First-principles data

1. Al1 H3 (space group R-3c): PET-OMAD-S (machine-learned potential) atomic volume 8 Å³ per atom [experimental value: Al1 H3 (Pnnm): volume = 9.52 Å³/atom (293 K, diffraction)]
2. Hf2 Mo1 (space group P-3m1), P = 1 GPa: PET-OMat-S (machine-learned potential) atomic volume 20 Å³ per atom
3. ZnSnN2 (space group P3m1): MACE-MPA-0 (machine-learned potential) atomic volume 14 Å³ per atom
4. Mg1 O2 Sn1 (space group P4mm): vdW-DF-C09 atomic volume 17 Å³ per atom
5. Ti2WMoC4 (space group C2/m), +1% biaxial strain in the (001) plane: PET-MAD-S 1.6 (machine-learned potential) atomic volume 10 Å³ per atom
6. Al2 Ga3 Sb5 (space group R3m), P = 1.5 GPa: PET-OMat-S+D3(BJ) (machine-learned potential) atomic volume 28 Å³ per atom
7. Al2 B1 In1 N4 (space group Cm): vdW-DF2 atomic volume 11 Å³ per atom
8. ScInGa2O6 (space group P-3m1), -2% biaxial strain in the (10-10) plane: DFT (PBE) atomic volume 12 Å³ per atom
9. SiSn (space group F-43m): DFT (PBEsol) atomic volume 27 Å³ per atom
10. TaMo3As4 (space group P-6m2), +2% uniaxial strain along [0001]: DFT (PBE) atomic volume 17 Å³ per atom
11. rock salt TiN (space group Fm-3m), ε_biax = +3.6% in the (001) plane: DFT (LDA) atomic volume 10 Å³ per atom [experimental value: unstrained TiN (Fm-3m): volume = 9.51 Å³/atom (diffraction)]
12. Ag1 Ca2 In1 O4 (space group P4/mmm): SevenNet-0 (machine-learned potential) atomic volume 18 Å³ per atom